alpha-LiGaO2: theory against experiment

Lattice constant c
- calculated, DFT-r2SCAN: 14.39 Å
- calculated, DFT (LDA): 14.15 Å
- calculated, DFT-PBE: 14.61 Å
- calculated, DFT-PBEsol: 14.43 Å
- expt.: 14.466 Å (powder)
- expt.: 14.47 Å (α, trigonal)

Lattice constant a
- calculated, DFT-PBE: 2.946 Å
- calculated, DFT-r2SCAN: 2.913 Å
- calculated, DFT-PBEsol: 2.916 Å
- calculated, DFT (LDA): 2.877 Å
- expt.: 2.911 Å (α, trigonal)
- expt.: 2.911 Å (powder)